formula & symmetry & case & method & result & experimental value \\
\hline
CdSe (cadmium selenide) & R3m & under uniaxial strain of -3% in the [1-100] direction & DFT-HSE06 & lattice constant a 4.266 Å; lattice constant c 53.50 Å; density 5.532 g/cm³; mean distance to the nearest neighbour 2.644 Å; shortest distance from Se to its first shell of neighbours 2.644 Å; longest distance from Se to its first shell of neighbours 2.661 Å & unstrained CdSe (hexagonal, class 6mm, P63mc): density 5.68 g/cm³ \\
ordered Sn0.375Si0.125Ge0.5 & Cm & under uniaxial strain of +1.5% in the [001] direction & DFT-r2SCAN & lattice constant a 14.10 Å; lattice constant b 4.201 Å; lattice constant c 7.457 Å; density 5.147 g/cm³; mean distance to the nearest neighbour 2.539 Å; shortest distance from Ge to its first shell of neighbours 2.473 Å & - \\
YScV2O8 (yttrium scandium vanadium oxide) & I-4 & under biaxial strain of -1.5% in the (001) plane & DFT-r2SCAN & lattice constant a 4.867 Å; lattice constant c 11.08 Å; density 4.603 g/cm³; mean distance to the nearest neighbour 1.805 Å; shortest distance from Sc to its first shell of neighbours 2.191 Å; longest distance from Sc to its first shell of neighbours 2.302 Å & - \\
CdSiP2 chalcopyrite & - & under uniaxial strain of +1.2% in the [110] direction & DFT-r2SCAN & lattice constant a 5.730 Å; lattice constant c 10.40 Å; density 3.938 g/cm³; mean distance to the nearest neighbour 2.334 Å; shortest distance from P to its first shell of neighbours 2.256 Å; longest distance from P to its first shell of neighbours 2.581 Å & unstrained CdSiP2 (I-42d): a = 5.678 Å; unstrained CdSiP2 (chalcopyrite, I-42d): density 4 g/cm³ \\
Zr4P2Se3S & Pm & - & r2SCAN+D3(BJ) & lattice constant a 6.433 Å; lattice constant b 3.716 Å; lattice constant c 9.414 Å; density 5.271 g/cm³; mean distance to the nearest neighbour 2.628 Å; β of the conventional cell 103.1 ° & - \\
PbCdSn2Se4 & C2/m & +3% biaxial strain in the (010) plane & DFT-HSE06 & lattice constant a 14.37 Å; lattice constant b 4.162 Å; lattice constant c 7.619 Å; density 6.468 g/cm³; mean distance to the nearest neighbour 2.890 Å; shortest distance from Pb to its first shell of neighbours 3.064 Å & - \\
NaLiCuPS4 & I-4 & - & DFT-r2SCAN & lattice constant a 6.000 Å; lattice constant c 8.704 Å; density 2.678 g/cm³; mean distance to the nearest neighbour 2.234 Å; shortest distance from Li to its first shell of neighbours 2.469 Å; longest distance from Li to its first shell of neighbours 2.469 Å & - \\
NbNi3 & Pmmn & -1.6% biaxial strain in the (010) plane & DFT-r2SCAN & lattice constant a 4.147 Å; lattice constant b 5.134 Å; lattice constant c 4.439 Å; density 9.452 g/cm³; mean distance to the nearest neighbour 2.490 Å; shortest distance from Nb to its first shell of neighbours 2.535 Å & NbNi3 (Pmmn): a = 4.25, b = 5.11, c = 4.54 Å (diffraction, on the paper's own axes) \\
rhombohedral Ni3C & - & under biaxial strain of +2.4% in the (0001) plane & DFT-r2SCAN & lattice constant a 4.660 Å; lattice constant c 12.50 Å; density 7.974 g/cm³; mean distance to the nearest neighbour 1.877 Å; shortest distance from Ni to its first shell of neighbours 1.877 Å; longest distance from Ni to its first shell of neighbours 1.877 Å & unstrained Ni3C (trigonal, R-3c): a = 4.583, c = 12.99 Å, density 7.957 g/cm³ \\
BaMn2Bi2 & I4/mmm & at 2 GPa & DFT-r2SCAN & lattice constant a 4.442 Å; lattice constant c 14.48 Å; density 7.729 g/cm³; mean distance to the nearest neighbour 2.981 Å; shortest distance from Mn to its first shell of neighbours 2.808 Å; longest distance from Mn to its first shell of neighbours 3.141 Å & BaMn2Bi2 (ThCr2Si2-type tetragonal, I4/mmm) at ambient pressure: a = 4.49, c = 14.687 Å (300 K, powder XRD) \\
CuAu-ordered Ga0.5Al0.5As & - & at p = 2 GPa & DFT-r2SCAN & lattice constant a 3.980 Å; lattice constant c 5.617 Å; density 4.601 g/cm³; mean distance to the nearest neighbour 2.434 Å; shortest distance from Al to its first shell of neighbours 2.433 Å; longest distance from Al to its first shell of neighbours 2.433 Å & - \\
K2CdSnS4 (potassium cadmium tin sulfide) & I-4 & at p = 0.5 GPa & DFT-r2SCAN & lattice constant a 7.296 Å; lattice constant c 8.478 Å; density 3.220 g/cm³; mean distance to the nearest neighbour 2.614 Å; shortest distance from Cd to its first shell of neighbours 2.532 Å; longest distance from Cd to its first shell of neighbours 2.532 Å & K2CdSnS4 (monoclinic) at ambient pressure: density 3.209 g/cm³ (X-ray density) \\
Ti5MoCo4 & P4/mmm & - & DFT-r2SCAN & lattice constant a 3.029 Å; lattice constant c 14.65 Å; density 7.052 g/cm³; mean distance to the nearest neighbour 2.578 Å; shortest distance from Co to its first shell of neighbours 2.535 Å; longest distance from Co to its first shell of neighbours 3.116 Å & - \\
Zn2SnSiN4 & I-4 & under biaxial strain of +1% in the (001) plane & DFT-r2SCAN & lattice constant a 4.635 Å; lattice constant c 8.832 Å; density 5.839 g/cm³; mean distance to the nearest neighbour 1.871 Å; shortest distance from Si to its first shell of neighbours 1.759 Å; longest distance from Si to its first shell of neighbours 1.759 Å & - \\
FeRh3Al2 intermetallic & P4/mmm & - & DFT-r2SCAN & lattice constant a 2.978 Å; lattice constant c 8.976 Å; density 8.731 g/cm³; mean distance to the nearest neighbour 2.575 Å; mean distance from Al to its 8 nearest neighbours 2.577 Å & - \\
MoPt2 & Immm & -3% uniaxial strain along [010] & DFT-r2SCAN & lattice constant a 2.798 Å; lattice constant b 3.837 Å; lattice constant c 8.388 Å; density 17.93 g/cm³; mean distance to the nearest neighbour 2.733 Å; shortest distance from Mo to its first shell of neighbours 2.739 Å & MoPt2 (Immm): a = 2.748, b = 3.915, c = 8.238 Å (diffraction, on the paper's own axes) \\
CdZn4Te5 & P3m1 & - & DFT-r2SCAN & lattice constant a 4.368 Å; lattice constant c 36.15 Å; density 5.626 g/cm³; mean distance to the nearest neighbour 2.666 Å; shortest distance from Cd to its first shell of neighbours 2.778 Å; longest distance from Cd to its first shell of neighbours 2.819 Å & - \\
In2Al2SbAs3 & P-4m2 & - & DFT-HSE06 & lattice constant a 4.242 Å; lattice constant c 11.99 Å; density 4.847 g/cm³; mean distance to the nearest neighbour 2.568 Å; shortest distance from As to its first shell of neighbours 2.499 Å; longest distance from As to its first shell of neighbours 2.638 Å & - \\
SrTiSb (strontium titanium antimonide) & I4/mmm & - & DFT-r2SCAN & lattice constant a 4.384 Å; lattice constant c 17.29 Å; density 5.144 g/cm³; mean distance to the nearest neighbour 3.028 Å; shortest distance from Sb to its first shell of neighbours 2.913 Å; longest distance from Sb to its first shell of neighbours 3.258 Å & - \\
Ca2MgO3 (calcium magnesium oxide) & Immm & - & DFT-PBEsol & lattice constant a 3.231 Å; lattice constant b 4.657 Å; lattice constant c 9.756 Å; density 3.449 g/cm³; mean distance to the nearest neighbour 2.240 Å & - \\
ordered Mg0.25Hg0.75S & P-43m & - & DFT-HSE06 & lattice constant a 5.855 Å; density 6.240 g/cm³; mean distance to the nearest neighbour 2.499 Å & - \\
Ta2Nb2AsP3 & Pmm2 & - & DFT-r2SCAN & lattice constant a 3.351 Å; lattice constant b 3.368 Å; lattice constant c 11.51 Å; density 9.144 g/cm³; mean distance to the nearest neighbour 2.543 Å & - \\
CsRb2InBr4 & P2/m & +1.2% uniaxial strain along [010] & DFT-r2SCAN & lattice constant a 8.472 Å; lattice constant b 4.980 Å; lattice constant c 8.509 Å; density 3.630 g/cm³; mean distance to the nearest neighbour 3.440 Å; shortest distance from Rb to its first shell of neighbours 3.400 Å & - \\
ordered In0.5Ga0.5Te & P4/mmm & at p = 1.5 GPa & DFT-r2SCAN & lattice constant a 4.245 Å; lattice constant c 6.024 Å; density 6.727 g/cm³; mean distance to the nearest neighbour 3.002 Å; shortest distance from Ga to its first shell of neighbours 3.002 Å; longest distance from Ga to its first shell of neighbours 3.012 Å & - \\
Be & P6_3/mmc & - & DFT-r2SCAN & lattice constant a 2.266 Å; lattice constant c 3.558 Å; density 1.892 g/cm³; mean distance to the nearest neighbour 2.208 Å; shortest distance from Be to its first shell of neighbours 2.208 Å; longest distance from Be to its first shell of neighbours 2.266 Å & a = 2.29 Å (hexagonal), density 1.86 g/cm³ (hcp) \\
P & P-3m1 & - & r2SCAN+D3(BJ) & lattice constant a 3.264 Å; lattice constant c 4.591 Å; density 2.429 g/cm³; mean distance to the nearest neighbour 2.247 Å; mean distance from P to its 3 nearest neighbours 2.247 Å & P (P4 molecular solid): density 1.82 g/cm³ (298 K) \\
B2 YCu & - & - & DFT-PBEsol & lattice constant a 3.424 Å; density 6.306 g/cm³; mean distance to the nearest neighbour 2.965 Å; mean distance from Cu to its 8 nearest neighbours 2.965 Å & a = 3.477 Å (300 K) \\
ordered Hf0.25Ti0.75Zn & I4/mmm & - & DFT-r2SCAN & lattice constant a 5.852 Å; lattice constant c 7.426 Å; density 7.622 g/cm³; mean distance to the nearest neighbour 2.780 Å & - \\
BaAgBiSe3 (barium silver bismuth selenide) & P2_1/m & - & DFT-HSE06 & lattice constant a 8.833 Å; lattice constant b 4.314 Å; lattice constant c 9.511 Å; density 6.545 g/cm³; mean distance to the nearest neighbour 2.871 Å; β of the conventional cell 104.6 ° & - \\
NaBe4As3 (sodium beryllium arsenide) & R-3m & - & DFT-r2SCAN & lattice constant a 3.778 Å; lattice constant c 31.08 Å; density 3.680 g/cm³; mean distance to the nearest neighbour 2.320 Å & - \\
LiSeO3F & C2/m & - & r2SCAN+D3(BJ) & lattice constant a 8.935 Å; lattice constant b 7.653 Å; density 3.152 g/cm³; mean distance to the nearest neighbour 1.676 Å; β of the conventional cell 93.21 °; mean distance from Se to its 4 nearest neighbours 1.639 Å & - \\
CrIr3 intermetallic & R-3m & - & DFT-r2SCAN & lattice constant a 5.382 Å; lattice constant c 6.593 Å; density 18.93 g/cm³; mean distance to the nearest neighbour 2.691 Å; mean distance from Cr to its 12 nearest neighbours 2.691 Å & - \\